DFT results

With AM05, we obtain for spinel Cr2O4Zn a bulk modulus of 190 GPa. Experiment gives it a bulk modulus of 183.1 GPa (spinel). Calculations on stibiocolumbite (NbO4Sb) with HSE06+D3 yield an optical dielectric constant of 5.32. Calculations on rock-salt EuO with B3LYP yield a calculated band gap Eg of 0.69 eV. Experiment gives EuO (Fm-3m) a band gap of 1.1 eV (rocksalt). With r2SCAN+D3, we obtain for V2AlC MAX phase in P63/mmc an atomic volume of 11.6 Å^3/atom. With RPBE, we obtain for cubic O3Sc2 in Ia-3, cubic (remark: of the electrons alone, at long wavelengths) a refr. index of 2.14 and a birefringence of 0.000. As measured, it has a refractive index of 1.88 (at 550 nm). Calculations on perovskite F3KMg with optB86b-vdW (remark: the highest polar mode's) yield a TO phonon frequency at Γ of 463 cm⁻¹. With B3LYP, we obtain for CsGdCdSe3 in Cmcm (on the r2SCAN+rVV10 structure) a calculated minimum vertical gap between the valence and conduction bands of 3.44 eV. Measurements on CsGdCdSe3 (Cmcm) find a band gap of 2.6 eV (single crystal, (010) face). With rVV10, we obtain for Zn2SiO4 in R-3 a ΔHf of -2.15 eV per atom. As measured, Zn2SiO4 (R-3) has a formation enthalpy of -1636.7 kJ/mol, or -2.4233 eV/atom (298 K).